Simulation summary

Within PET-OMat-S (machine-learned potential), PtNi2Si4 [R-3m] is found to have an elastic stiffness constant C44 of 72.99 GPa, a Poisson's ratio ν_H in the Hill approximation of 0.336, a longitudinal sound speed in the polycrystalline material of 5.736 km/s, a transverse wave speed c_T in a polycrystalline solid of 2.849 km/s and a Debye temperature derived from elastic moduli of 395.9 K.
The (110) surface of La3Cu2Zn [P4/mmm] (5.1 Å film) was studied in r²SCAN+D4+SOC, where its WF equals 2.66 eV.
The (100) surface of Zr2AgAl2 [P4/mbm] (13.2 Å film) was studied in vdW-DF3-opt2 (remark: doubtful: the k-mesh, or the interpolation on it, may be too coarse), where its WF equals 3.98 eV.
The (100) surface of Ti3GaC [P4/mbm] (8.7 Å film) was studied in r2SCAN, where its WF equals 2.56 eV.
Within MS0, an Al substitutional on Zn (AlZn) (site 2 of 5) in TiAg3Zn12 [P4/mmm] (8.33% Al) is found to have a near-Fermi-level density of states (DOS, window half-width ≈ 0.4 eV) of 0.359 states/eV per atom.
In experiments on Cu2ZnI4 (I-42m), the band gap is 3.1 eV (film, optical absorption). Within PBEsol, a neutral Zn vacancy in Cu2ZnI4 [P-42m] (28-atom cell) is found to have a calculated widest DOS gap near the Fermi level E_F of 1.595 eV and a calculated E_LUMO − E_HOMO of 0.000 eV.
Within r2SCAN, the (10-10) surface of V2Fe3Si [P63/mmc] (8.0 Å film) (remark: doubtful) is found to have an average nearest-neighbour interatomic distance of 2.412 Å, a slab thickness between the outermost nuclei of 7.139 Å and a smallest interatomic separation of 2.232 Å.
Within PET-OMAD-S (machine-learned potential), the (11-20) surface of In2O3 [R-3] (5.5 Å film) is found to have a surface energy σ of 1.12 J/m².
The (11-20) surface of NiF3 [R-3] (7.2 Å film) was studied in HSE06 (remark: doubtful: the result may owe much to the strain of another method's geometry), where its calculated electronic band gap equals 1.93 eV.
The (010) surface of BaZnGa [Pnma] (9.7 Å film) was studied in PBEsol, where its WF equals 2.61 eV.
Within r2SCAN, SnSi4C [Imm2] is found to have a ΔH_f of 0.36 eV atom⁻¹.
Within vdW-DF-C09, Sb substituting for P (next to 1 B) in Al2BP2As [P3m1] (1 in 18) is found to have a calculated widest DOS gap near the Fermi level E_F of 0.852 eV and a calculated E_LUMO − E_HOMO of 0.852 eV.